Crystal & Symmetry & System & Method & Remark & Result & expt. \\
\hline
TeS2 (tellurium disulfide) & C2 & - & HSE06+D3 & - & unit-cell parameter a 8.439 Å; length of lattice vector b 4.372 Å; lattice constant c 4.813 Å; density 3.586 g/cm³; mean nearest-neighbor separation 2.176 Å; conventional-cell β 90.35 deg & - \\
AlCu2InSe4 & I-4 & - & PBEsol & - & Hill shear modulus 25.38 GPa; VRH Young's modulus 67.65 GPa; highest phonon frequency at q = 0 for the cell used in the calculation 338.2 cm^-1; CuInSe2–CuAlSe2 mixing energy (I-42d endmembers as reference) 4.174 meV per atom; Poisson's ratio (Hill) 0.333; polycrystalline longitudinal sound velocity 4.351 km/s & - \\
Ca2Pd2Si & Immm & - & PET-OMAD-S (machine-learned potential) & - & lowest Γ-point phonon frequency excluding acoustic modes (imaginary reported as negative) 107.7 cm^-1 & - \\
Co2SnZn & Fm-3m & +2.4% biaxial strain in the (110) plane, other dimensions held & HSE06 & - & theoretical VBM–CBM gap 0.00 eV & - \\
In6Al2O & Fm-3m & on the lattice of Sc6Al2O & vdW-DF-cx & doubtful & D(E) averaged from about 0.2 eV below to about 0.2 eV above EF 0.415 states/eV per atom & - \\
MoNb2W & Pmmm & - & LDA & - & atomic volume 16.0 Å3/atom & - \\
CaIr2Si2Sr & P4mm & - & PET-OMat-S (machine-learned potential) & - & ΔEf -0.77 eV atom⁻¹ & - \\
PbSe4Sn3 & Cmmm & - & PBEsol & - & ΔEf -0.48 eV atom⁻¹ & - \\
In3Al3P5N & P3m1 & - & LDA & - & ΔEf -0.40 eV atom⁻¹ & - \\
Al2In2PSb3 & P3m1 & - & r2SCAN & - & ΔEf -0.27 eV atom⁻¹ & - \\
IrNiCuAl & F-43m & - & HSE06 & - & C44 122.7 GPa; Poisson's ratio (Hill) 0.341 & - \\
TiS3 (titanium trisulfide) & Cmcm & - & HSE06+D3(BJ) & - & theoretical VBM–CBM gap 1.07 eV & TiS3 (P21/m): band gap = 1.0 eV \\
Mo3S2Se6Sn & P3m1 & - & HSE06+D3(BJ) & - & ΔEf -0.57 eV atom⁻¹ & - \\
CsGa2O4Rb & I-4 & - & LDA & - & atomic volume 16.4 Å3/atom & - \\
TaO (tantalum monoxide) & P4/nmm & - & r2SCAN & - & atomic volume 11.5 Å3/atom & TaO (Fm-3m): volume = 10.50 Å³/atom (diffraction) \\
CdKLiS2 & P3m1 & - & MS1 & - & theoretical minimum direct energy gap 2.231 eV & - \\
MoTa7 & Cmmm & - & PBEsol & - & D(E) averaged from about 0.2 eV below to about 0.2 eV above EF 1.158 states/eV per atom; Hill shear modulus 68.07 GPa; VRH Young's modulus 184.7 GPa; Poisson's ratio (Hill) 0.357; polycrystalline longitudinal sound velocity 4.327 km/s; polycrystalline transverse sound velocity 2.042 km/s & - \\
Sr2ScNbO6 & Fm-3m & on the lattice of Sr2AlNbO6 & DD-r²SCANH+SOC & - & theoretical minimum direct energy gap 5.370 eV & - \\
CoGeMn2 & F-43m & -0.75% uniaxial strain along [001] & r2SCAN & - & atomic volume 13.2 Å3/atom & - \\
Mo2N3V & R32 & - & MS-PBEl & - & atomic volume 9.6 Å3/atom & - \\
CaPd2Au4 & I4/mmm & - & r2SCAN & - & atomic volume 18.5 Å3/atom & - \\
HgSeTeZn & R3m & - & PBEsol & - & lowest Γ-point phonon frequency excluding acoustic modes (imaginary reported as negative) 25.94 cm^-1; Tr(κL)/3 at 300 K 0.868 W/m·K; phonon thermal conductivity κph in the plane normal to c at 300 K 0.999 W/m·K; lattice thermal conductivity in the c direction at 300 K 0.605 W/m·K; lattice thermal conductivity (κxx + κyy + κzz)/3 at 300 K with one isotope per element 0.873 W/m·K & - \\
GeLiP & R3m & - & HSE06 & - & atomic volume 23.0 Å3/atom & - \\
BaAuGe & P-6m2 & - & r2SCAN & doubtful: two programs disagree under PBEsol & electron-phonon resistivity at 300 K 73.9 μΩ cm & - \\